First-principles data

Compound, Symmetry, Case, experiment, Functional, Remark, Result
epsilon-InSe, -, -, "a = 4.005, c = 16.64 Å (X-ray diffraction); InSe (phase not stated): density 5.55 g/cm³", PBE+D3(BJ), -, a-axis lattice constant 4.025 Å; c lattice constant 16.56 Å; crystallographic density Dx 5.542 g/cm³; mean nearest-neighbour distance 2.655 Å; average interlayer spacing 8.278 Å
AgAl3, P-6m2, -, -, DFT-PBEsol, -, a-axis lattice constant 2.858 Å; c lattice constant 9.224 Å; crystallographic density Dx 4.804 g/cm³; mean nearest-neighbour distance 2.812 Å; minimum distance between any two atoms 2.796 Å
ordered Ge0.5Sn0.5O2, Cmmm, "phosphorus substitutional on oxygen (P_O) (next to 2 Ge and 1 Sn), substitution level 1/16", -, SevenNet-l3i5 (machine-learned potential), -, energy of substitution 5.12 eV
Ta3TiSi8, C222, -, -, DFT-PBEsol, -, "near-Fermi-level density of states (DOS, window half-width ≈ 0.4 eV) 0.312 states/eV per atom"
ferroelectric LiTaO3(11-20), R3c, 10.3 Å thick, -, DFT (LDA), -, E_vac − E_VBM 7.08 eV
FeCo2PtNi4, P-4m2, -, -, r2SCAN+rVV10, -, "near-Fermi-level density of states (DOS, window half-width ≈ 0.4 eV) 0.777 states/eV per atom; spin polarization near the Fermi level -62.70 %; maximum atom-resolved spin moment 2.975 Bohr magnetons"
NaHg2, P6/mmm, "(10-10) surface, 9.0 Å film", -, PW91, doubtful: it includes the strain energy of another functional's geometry, surface energy 0.36 J/m2
theta-Al2Cu, I4/mcm, "(101) surface, 9.4 Å film", -, vdW-DF-cx, doubtful: it includes the strain energy of another functional's geometry, surface energy 1.56 J/m2
ordered Ga0.5Al1.5BN3, Cm, -, -, vdW-DF-cx, doubtful: it includes the strain energy of another functional's geometry, formation energy -1.11 eV atom⁻¹
MgZnO2, R3m, -, "MgZnO2 (alloy, P63mc): band gap 4.5 eV (film)", DFT (LDA), -, computed largest eigenvalue gap in the neighborhood of the Fermi level 1.514 eV; computed energy gap between occupied and unoccupied states 1.514 eV
Si4GeC3, P-43m, "hydrogen substitutional on carbon (H_C), dopant: H, 8.33%", -, DFT-PBEsol, -, "near-Fermi-level density of states (DOS, window half-width ≈ 0.4 eV) 0.070 states/eV per atom"
YTh3P8, Pm, "selenium substitutional on phosphorus (Se_P) (site 7 of 8), substitution level 1/16", -, DFT-PBEsol, -, "near-Fermi-level density of states (DOS, window half-width ≈ 0.4 eV) 0.255 states/eV per atom"
Sn2CGe, R3m, -, -, PET-OMat-S (machine-learned potential), -, GH 29.66 GPa; E_VRH 76.68 GPa; second-order elastic constant C11 95.62 GPa; second-order elastic constant C12 42.10 GPa; second-order elastic constant C13 39.53 GPa; second-order elastic constant C33 124.3 GPa
ordered ThSi0.5Ge0.5O4, I-4m2, -, -, MACE-MPA-0 (machine-learned potential), -, B0 152 GPa
YAlO3(11-20), R-3c, 5.3 Å thick, -, DFT-PBEsol, -, E_vac − E_CBM 2.34 eV
SnSi5, P3m1, -, -, rSCAN, -, computed largest eigenvalue gap in the neighborhood of the Fermi level 0.255 eV; computed energy gap between occupied and unoccupied states 0.255 eV
orthorhombic NiGe(001), Pnma, 8.6 Å thick, -, DFT-PBEsol, -, vacuum work function 4.56 eV
zinc-blende AlP, -, "neutral phosphorus vacancy (V_P), simulation box of 54 atoms", -, DFT-PBE, "doubtful: the moment doesn't fit the electron count, so bands are partly filled on this k-mesh", total spin magnetic moment of the cell 0.750 Bohr magnetons; maximum atom-resolved spin moment 0.035 Bohr magnetons
Sr, Im-3m, "(311) surface, 8.0 Å film", -, AM05, -, "near-Fermi-level density of states (DOS, window half-width ≈ 0.2 eV) 0.955 states/eV per atom"
antiferrodistortive SrTiO3(100), -, 11.0 Å thick, "SrTiO3 (perovskite, Pm-3m): electron affinity 4.1 eV (single crystal)", DFT-PBE, -, E_vac − E_CBM 3.67 eV
YSc2In2N5(010), Imm2, 9.2 Å thick, -, DFT (LDA), -, E_vac − E_VBM 4.23 eV
VPt3, Pm-3m, "neutral vanadium vacancy (Vac_V), 32-site supercell, μ_Pt at the Pt-rich limit", -, DFT-PBE, -, formation enthalpy -0.33 eV
ordered PbTe0.75S0.25, Pm-3m, -, -, DFT-PBEsol, -, max. Γ phonon freq. (computed cell) 93.54 cm^-1
Co3NiSi8, Pm-3m, "indium substitutional on silicon (In_Si), substitution level 1/16", -, DFT-PBEsol, doubtful: it includes the strain energy of another functional's geometry, energy of substitution 1.97 eV
CsAs4F13, I-4, "neutral fluorine vacancy (V_F) (site 4 of 4), 36-atom supercell, elemental reference states", -, DFT-PBEsol, -, formation enthalpy 4.44 eV
ordered InTe0.25Se0.25S0.5, P3m1, "phosphorus substitutional on selenium (P_Se), -1.5% biaxial strain in the (0001) plane (indexed on the ordered cell), 1 in 4", -, DFT-r2SCAN, "doubtful: the moment doesn't fit the electron count, so bands are partly filled on this k-mesh", total spin magnetic moment of the cell 0.626 Bohr magnetons; maximum atom-resolved spin moment 0.085 Bohr magnetons
B2CS, R3m, "neutral sulfur antisite on the carbon site (S_C), 28-atom supercell, elemental reference states", -, BLYP, doubtful: it includes the strain energy of another functional's geometry, formation enthalpy 3.10 eV
Ga3ScAl2N6, P31m, -, -, PET-OMat-S (machine-learned potential), -, V/N 11.8 Å^3/atom
BeF2(10-11), P6222, 6.6 Å thick, -, DFT-PBE, doubtful: it includes the strain energy of another functional's geometry, surface energy 0.65 J/m2
SbNbCl4I4, Imm2, -, -, PBE+D3(BJ), -, computed energy gap between occupied and unoccupied states 0.150 eV
Bi2CdS4, I-42d, -, -, DFT-PBE, -, a-axis lattice constant 9.575 Å; c lattice constant 8.266 Å; crystallographic density Dx 5.772 g/cm³; mean nearest-neighbour distance 2.633 Å; mean nearest-neighbour (NN) distance of cadmium for a coordination number of 4 2.599 Å
Sc8Cu3AgAl4, Pm-3m, -, -, DFT (LDA), -, "near-Fermi-level density of states (DOS, window half-width ≈ 0.4 eV) 0.830 states/eV per atom"